Computed values

GeSi3C3 (R3m), at p = 5 GPa
functional: GGA-PBEsol
atomic volume: 11.6 Å^3/atom

C28H14O6 (P21/c), at p = 2 GPa
functional: r2SCAN+D3(BJ)
atomic volume: 8.8 Å^3/atom
measured: C28H14O6 (P21/c) at ambient pressure: volume = 10.24 Å³/atom (diffraction)

Ga4Al3P6As (R3m), (10-10) in-plane biaxial strain of -0.5%
functional: r²SCAN
atomic volume: 20.5 Å^3/atom

Cu2HgGeSe2Te2 (Amm2), uniaxial [100] strain of +2.4%
functional: PET-OMAD-S+D3(BJ) (machine-learned potential)
atomic volume: 24.6 Å^3/atom

Gd3TiO (gadolinium titanium oxide) (P-4m2)
functional: GGA-PBEsol
remark: doubtful
atomic volume: 21.4 Å^3/atom

FeAu (Pm-3m)
functional: EAM (force field)
remark: not the ground state
atomic volume: 13.7 Å^3/atom

GeCl3 (R-3)
functional: r2SCAN+D3(BJ)
atomic volume: 29.8 Å^3/atom

LaZnGe (P63/mmc)
functional: HSE
atomic volume: 23.2 Å^3/atom

InB3N4 (Cm)
functional: rev-vdW-DF2
atomic volume: 10.2 Å^3/atom

CoPt4 (I4/mmm), -0.8% biaxial strain in the (001) plane
functional: GGA-PBEsol
atomic volume: 14.1 Å^3/atom

Ag2PbVO4 (P-6m2)
functional: r²SCAN
atomic volume: 15.9 Å^3/atom

Ga3AlN3P (R3m), Cm ordering, 50% unlike pairs
functional: MACE-MPA-0+D3(BJ) (machine-learned potential)
atomic volume: 13.1 Å^3/atom

MgSc2SnN4 (Pmm2)
functional: HSE
atomic volume: 13.2 Å^3/atom

C9H4ClN3S2 (P21/c)
functional: r2SCAN+D3(BJ)
atomic volume: 12.6 Å^3/atom

Mn-Nb-Co compound MnNbCo4 (F-43m)
functional: r²SCAN
atomic volume: 12.4 Å^3/atom

NaVN2 (sodium vanadium nitride) (Fd-3m)
functional: GGA-PBEsol
atomic volume: 17.0 Å^3/atom

C2H6Zn (P21/c)
functional: DFT-LDA
atomic volume: 8.5 Å^3/atom

Ir-Rh compound IrRh4 (I4/m)
functional: BLYP
atomic volume: 14.9 Å^3/atom

Rh-Zn-In compound Rh3Zn2In (P4/mmm)
functional: r²SCAN
atomic volume: 14.3 Å^3/atom

Mg2Hg2ZnTe5 (magnesium mercury zinc telluride) (I-4m2), (001) in-plane biaxial strain of +2%
functional: SevenNet-l3i5 (machine-learned potential)
atomic volume: 35.0 Å^3/atom

Mn5Ga2Ge (manganese gallium germanide) (I-4m2), (001) in-plane biaxial strain of +2%
functional: HSE
remark: not the ground state
atomic volume: 16.9 Å^3/atom

Ba2Cu2ZnO2S2 (I4/mmm)
functional: HSE
atomic volume: 17.4 Å^3/atom

MnNiS2O8 (P-3m1)
functional: r²SCAN
atomic volume: 11.5 Å^3/atom

In2Ga3As3Sb2 (R3m), uniaxial [0001] strain of +1.5%
functional: GGA-PBEsol
atomic volume: 27.5 Å^3/atom